BiSb3Se2Te4, isolated sheet, uniaxially strained in-plane by +1.6%, normal to a shortest lattice vector by DFT (PBEsol) → computed bandgap 0.5 eV
KLiTa2O6 [No. 146] by hybrid DFT (HSE06) → computed bandgap 4.3 eV
LiH2OCl [No. 63] by HSE06@PBE → computed bandgap 7.1 eV
tetragonal LaVO4 [I41/amd], +3% biaxial strain in the (100) plane by hybrid DFT (HSE06) → computed bandgap 4.3 eV [experiment: unstrained LaVO4 (monoclinic monazite, P21/c): band gap = 3.4 eV (powder, 300 K, diffuse reflectance)]
zinc blende InP, (001) biaxial strain, ε = -3% by HSE06@PBE → computed bandgap 1.2 eV [experiment: unstrained InP (F-43m): band gap = 1.35 eV (300 K)]
GeC3O8 [C2], +3% biaxial strain in the (001) plane by DFT (r2SCAN) → computed bandgap 5.0 eV
rutile GeO2 [No. 136], (001) biaxial strain, ε = +0.5% by PBE+D3(BJ)-ATM → computed bandgap 1.3 eV [experiment: unstrained GeO2 (rutile, P42/mnm): band gap = 4.68 eV (10 K, optical absorption)]
Nb2O5 [No. 59], under biaxial strain of +2.25% in the (010) plane, other dimensions fixed by DFT (PBE) → computed bandgap 2.3 eV [experiment: unstrained Nb2O5 (orthorhombic T-phase, Pbam): band gap = 3.42 eV (powder, UV-vis spectroscopy)]
VNbMo2O10 [No. 99], +1.2% [001]/[100] shear strain by DFT (r2SCAN) → computed bandgap 0.0 eV
TiMoS3 [No. 11], under biaxial strain of -2.25% in the (001) plane, other dimensions fixed by DFT (r2SCAN) → computed bandgap 0.0 eV
ScTaCl8 [No. 3], (001) biaxial strain, ε = -1% by DFT (LDA) → computed bandgap 2.0 eV
W2Ta [No. 69] by PBEsol+SOC → computed bandgap 0.0 eV